{"compound": "AgIn15Sn16O56", "space_group": "R-3", "method": "r²SCAN", "density [g/cm³]": 7.14, "cohesive energy [eV/atom]": 4.56}
{"compound": "Au2 N3 Nb4 (0001)", "space_group": "R-3m", "system": "slab: large", "method": "RPBE", "adsorption energy of H by RPBE [eV]": 0.06, "adsorption energy of OH by RPBE [eV]": 0.77, "adsorption energy of H less that of OH by RPBE [eV]": -0.70}
{"compound": "B6 Ba3 Ca2 N12 Na2 Sr3", "space_group": "R-3m", "method": "PBEsol ΔSCF, scaled to measurement", "estimated energy of Ce³⁺'s lowest 4f-5d absorption [eV]": 2.22}
{"compound": "Ag2 Br4 Sn1", "space_group": "I4/mmm", "method": "r2SCAN+rVV10", "formation energy [eV per atom]": -0.6}
{"compound": "Lu15 O48 Tc1 W8", "space_group": "P2", "method": "r²SCAN", "density [g/cm³]": 9.70, "cohesive energy [eV/atom]": 6.94}
{"compound": "L12 Ni3Cu", "method": "r²SCAN", "shear modulus [GPa]": 88, "Young's modulus [GPa]": 231}
{"compound": "Ba2Ir9Al9", "space_group": "P4/nmm", "method": "r2SCAN+rVV10", "shear modulus [GPa]": 55, "Young's modulus [GPa]": 132}
{"compound": "Tl2W3O12", "space_group": "C2/c", "method": "r2SCAN+U", "bulk modulus [GPa]": 61}
{"compound": "Hf2GaAs3", "space_group": "P-4m2", "method": "r2SCAN+rVV10", "density [g/cm³]": 9.85, "energy above competing phases [meV/atom]": 94, "cohesive energy [eV/atom]": 5.10, "states at Fermi level [per eV per atom]": 0.29}
{"compound": "Al1 In1 O6 Te1 (10-12)", "space_group": "P-31c", "method": "band alignment in G0W0 (on r2SCAN's bands)", "remark": "about 1.0 eV less on a face of like energy", "ionisation energy by G0W0 [eV]": 9.86, "electron affinity by G0W0 at the most stable face [eV]": 5.08}
{"compound": "MgZnGeSeBrCl3", "space_group": "P3m1", "system": "start: r²SCAN", "method": "GW (G₀W₀@r2SCAN)", "calculated band gap [eV]": 3.6}
{"compound": "As8 Ga12 Ge14 Rb5", "space_group": "F-43m", "method": "r2SCAN+rVV10", "formation energy [eV per atom]": -0.2}
{"compound": "Pd9Pt2Ge2Te4", "space_group": "Fmm2", "system": "(010) surface", "method": "r²SCAN", "remark": "perhaps lowered by a distortion", "surface energy [J/m²]": 0.2}
{"compound": "Au2 La1 Pt3", "space_group": "R3m", "method": "r²SCAN", "volume [Å³ per atom]": 19}
{"compound": "As2 Mo5 P4", "space_group": "R3m", "method": "r²SCAN", "volume [Å³ per atom]": 16}
{"compound": "Ga3AsSe3", "space_group": "Cm", "method": "r2SCAN+rVV10", "density [g/cm³]": 5.13, "energy above competing phases [meV/atom]": 10, "cohesive energy [eV/atom]": 3.51}
{"compound": "As4 Cd2 Ge1", "space_group": "Pnma", "method": "DD-RSH-CAM with r2SCAN's spin-orbit coupling", "calculated band gap [eV]": 0.7}
{"compound": "Al1 Mg1 Rh1", "space_group": "Imm2", "method": "PBEsol", "shear modulus [GPa]": 59, "Young's modulus [GPa]": 148}
{"compound": "O7 S2 Ti3 Y2", "space_group": "Cmc21", "method": "HSE06", "calculated least direct gap [eV]": 2.01, "density [g/cm³]": 4.01}
{"compound": "zincblende beryllium telluride", "system": "H_i", "method": "r2SCAN+rVV10, against HSE06's band edges", "defect's donor level, below the conduction-band bottom [eV]": 1.81, "defect's acceptor level, above the valence-band top [eV]": 0.85, "defect's deepest level, from the nearer band edge [eV]": 0.85, "formation energy of interstitial H⁺ at the valence-band top [eV]": 1.56}
{"compound": "Ru7 Sb8 Sr4", "space_group": "C2/m", "method": "SCAN", "calculated band gap [eV]": 0.0}
{"compound": "Cd1 N6 Sn3 Zn2", "space_group": "Pc", "method": "the study of doping limits (r2SCAN+rVV10, against HSE06's band edges)", "n-type doping limit below the conduction-band bottom [eV]": -1.48, "p-type doping limit above the valence-band top [eV]": 1.44}
{"compound": "K2SrNi4Ge4", "space_group": "I4/mmm", "method": "r²SCAN", "density [g/cm³]": 4.34, "energy above competing phases [meV/atom]": 62, "cohesive energy [eV/atom]": 3.74, "states at Fermi level [per eV per atom]": 0.51}
{"compound": "Ga1 Ni1 Ta1", "space_group": "Pnma", "method": "r²SCAN", "formation energy [eV per atom]": -0.3}
{"compound": "Be2TiN2", "space_group": "P63/mmc", "method": "r²SCAN", "shear modulus [GPa]": 218, "Young's modulus [GPa]": 505}
{"compound": "Cu1 Ni2 Si1", "space_group": "Fm-3m", "method": "r²SCAN", "density [g/cm³]": 8.09, "energy above competing phases [meV/atom]": 65, "cohesive energy [eV/atom]": 4.80, "states at Fermi level [per eV per atom]": 0.49}
{"compound": "α-quartz-type gallium orthoarsenate", "space_group": "P3121", "method": "DD-r2SCANH with spin-orbit coupling", "excess of the least direct gap over the band gap by DD-r2SCANH [eV]": 0.09}
{"compound": "Ga5 H1 O8", "space_group": "P63mc", "method": "r²SCAN", "shear modulus [GPa]": 82, "Young's modulus [GPa]": 215}
{"compound": "Al3 As4 Rb1 Sn1", "space_group": "P3m1", "method": "r2SCAN+rVV10", "density [g/cm³]": 4.13, "energy above competing phases [meV/atom]": 34, "cohesive energy [eV/atom]": 3.62}
{"compound": "CsHf2N3", "space_group": "R3m", "method": "r²SCAN", "shear modulus [GPa]": 47, "Young's modulus [GPa]": 128}
{"compound": "LiC32O4N2H33", "space_group": "P1", "method": "r2SCAN+D4", "Young's modulus [GPa]": 14}
{"compound": "Au2 Ca3 Pd1 Sn3", "space_group": "P-62m", "method": "r2SCAN+rVV10", "density [g/cm³]": 7.91, "energy above competing phases [meV/atom]": 18, "cohesive energy [eV/atom]": 4.04, "states at Fermi level [per eV per atom]": 0.61}